With DFT-PBEsol, we obtain for Ba3Ga2WO9 in P-3m1 (remark: without LO-TO splitting) a maximum zone-center phonon frequency (no LO-TO splitting) of 781 cm-1.

With DFT-PBEsol, we obtain for V3GaO8 in Cm (-2.4% uniaxial strain along [010]) a magnetic moment per atom of 0.17 Bohr magnetons per atom.

With DFT-PBEsol, we obtain for BaZrWO6 in P312 a compression modulus of 91 GPa.

With DFT-PBEsol, we obtain for BaAlGaSiSe6 in P1 (remark: doubtful) a hole effective mass (harmonic mean over directions) of 0.847 mₑ.

With DFT-r2SCAN, we obtain for Zr2Ti3VC6 in P4/mmm a computed band gap of 0.00 eV.

With DFT-r2SCAN, we obtain for Rh4NiRuAl6 in I4/mmm a calculated density of 7.821 g/cm^3, an average nearest-neighbor distance of 2.555 angstrom, an a-axis lattice constant of 4.179 angstrom, a length of lattice vector c of 17.83 angstrom and a mean distance d_avg of the 8 nearest atoms from the Ru site of 2.542 angstrom.

Calculations on bct Si in I4/mmm (at 2 GPa) with DFT-PBEsol yield a softest optical mode frequency at q = 0 (negative if unstable) of 126.5 cm-1.

Calculations on AuAlSe2 in I-42d with r2SCAN+D3(BJ)-ATM yield a hole effective mass (harmonic mean over directions) of 0.282 mₑ.

With r2SCAN+D3(BJ), we obtain for Bi2Se3 in P-3m1 (remark: without LO-TO splitting) a maximum zone-center phonon frequency (no LO-TO splitting) of 185 cm-1. In experiments on Bi2Se3 (R-3m), the highest zone-centre phonon is 174.5 cm⁻¹ (single crystal, Raman scattering).

With DFT-r2SCAN, we obtain for Ba4SeS3I4 in C2 a formation energy per atom of -1.94 eV atom⁻¹.

Calculations on WTe3Se8 in R-3m (pressure: 2 GPa) with r2SCAN+rVV10 (remark: without LO-TO splitting) yield a maximum zone-center phonon frequency (no LO-TO splitting) of 222 cm-1.

With PET-OMat-S (machine-learned potential), we obtain for Zr2Pd in C2/m an average volume per atom of 20.1 Å³/atom. Experimentally, Zr2Pd (I4/mmm) has a volume of 19.87 Å³/atom (diffraction).